Calculated properties

At the r²SCAN level, 1T-Li2NiO2 (up-up-down spin configuration) shows a largest on-site spin moment of 1.615 μ_B and a relative energy E_rel (ferromagnetic start = 0) of 22.01 meV per Ni atom. According to HSE06, Ca2MnZnO2SeS in No. 156 has a largest on-site spin moment of 4.449 μ_B. At the PBEsol+SOC level, MnCN2 in No. 166 shows a largest on-site spin moment of 4.295 μ_B and a maximum absolute m_orb over all atomic sites of 0.001 μ_B. At the r²SCAN level, A-type Eu2O3 in P-3m1 shows a largest on-site spin moment of 5.904 μ_B. At the LDA+U level, Cs2LiCrBr6 in No. 164 (up-up-down spin configuration) shows a largest on-site spin moment of 2.983 μ_B and an energy relative to the ferromagnetically initialized state of 0.138 meV per Cr atom. At the PBEsol level, CaMn2O5 in Pmmn (+1% uniaxial strain along [001]) shows a largest on-site spin moment of 2.138 μ_B, a strain energy of 0.100 meV per atom and a stress along the uniaxial loading direction (positive for tension) of 0.363 GPa. According to N12, Cd2CoHgTe4 in No. 25 has a largest on-site spin moment of 1.955 μ_B. At the LDA+U level, MnGeO2 in No. 36 ((010) biaxial strain, ε = +2%) shows a largest on-site spin moment of 4.596 μ_B. According to HSE06, Ba2SrFeSe6 in No. 87 has a largest on-site spin moment of 3.486 μ_B. At the MVS level, C12H12Br2Cl2CuN2 in No. 2 shows a largest on-site spin moment of 0.501 μ_B. At the HSE06 level, InTi4NiSe8 in No. 216 (cell parameters taken from InCr4NiSe8) shows a largest on-site spin moment of 0.525 μ_B. At the HSE06 level, Na2MoF6 in No. 162 shows a largest on-site spin moment of 1.747 μ_B. At the PBE0-1/3 level, CrBr2 in No. 12 shows a largest on-site spin moment of 3.735 μ_B. At the r²SCAN level, cubic perovskite CsMnCl3 (+3% biaxial strain parallel to (001), zero out-of-plane strain) shows a largest on-site spin moment of 4.388 μ_B. At the PBEsol+U level, rhombohedral BiFeO3 in R3c (+5.4% shear strain between [1-100] and [11-20]) shows a largest on-site spin moment of 4.146 μ_B. When unstrained BiFeO3 (R3c) is measured, the ordered moment is 3.8 μB (for Fe, approximate). According to HSE06, Ca2RuO4 in No. 64 has a largest on-site spin moment of 1.522 μ_B. Measurements on Ca2RuO4 (Pbca) find an ordered moment of 1.3 μB (for Ru, by neutron diffraction, on a powder). At the HSE06 level, wolframite NiWO4 (2 GPa) shows a largest on-site spin moment of 1.724 μ_B. In the lab, NiWO4 (P2/c) shows an ordered moment of 2.25 μB (for Ni, by neutron diffraction, on a single crystal). According to HSE06, Ce2SeH4 in No. 166 has a largest on-site spin moment of 0.967 μ_B. According to r²SCAN, H4CrO2Cl2 in No. 12 (all spins aligned parallel) has a largest on-site spin moment of 3.071 μ_B. At the PBEsol+SOC level, Cr4SnS8 in No. 216 (all spins aligned parallel) shows a largest on-site spin moment of 2.776 μ_B and a maximum absolute m_orb over all atomic sites of 0.022 μ_B. At the PBEsol level, BaLaFeSnO6 in No. 7 (ferromagnetic (001) sheets with alternating magnetization) shows a largest on-site spin moment of 3.800 μ_B and a relative energy vs. the run started from ferromagnetic order of -73.86 meV per Fe atom. At the PBEsol+U level, Li2BaCrO4 in I-42m (spins 90° spiral) shows a largest on-site spin moment of 1.537 μ_B and an energy relative to the ferromagnetically initialized state of -0.014 meV per Cr atom. At the HSE06 level, CaCrF5 in No. 71 shows a largest on-site spin moment of 2.852 μ_B. According to r²SCAN, Mo4MnGaSe8 in F-43m (-3% biaxial strain in the (111) plane) has a largest on-site spin moment of 3.176 μ_B. At the PBEsol level, Fe4Ni3 in No. 139 (-1.2% [001] uniaxial strain) shows a largest on-site spin moment of 2.385 μ_B, a strain energy of 1.218 meV per atom and a stress along the uniaxial loading direction (positive for tension) of -2.722 GPa. At the revPBE0 level, MnPdPtO6 in P312 shows a largest on-site spin moment of 3.081 μ_B. At the PBEsol+SOC level, Na2Mn3Cl8 in No. 166 (up-up-down spin configuration) shows a largest on-site spin moment of 4.412 μ_B, a maximum absolute m_orb over all atomic sites of 0.003 μ_B and a ΔE vs. the calculation with initially parallel spins of -13.72 meV per Mn atom. According to r²SCAN, CaFeTeO6 in P312 (spins parallel) (remark: doubtful: the cell isn't fully relaxed) has a largest on-site spin moment of 1.818 μ_B. According to r2SCAN+D3(BJ), NiGa2S4 in No. 12 ((001) biaxial strain, ε = -3%) has a largest on-site spin moment of 1.309 μ_B. According to LDA+U, NdOI in No. 129 has a largest on-site spin moment of 0.956 μ_B. At the vdW-DF-C09 level, Mn2GeI6 in P-31m shows a largest on-site spin moment of 4.592 μ_B. At the LDA+U+SOC level, UO2Br in No. 63 (+2.4% [100] uniaxial strain, lateral dimensions fixed) shows a largest on-site spin moment of 0.125 μ_B and a maximum absolute m_orb over all atomic sites of 0.312 μ_B.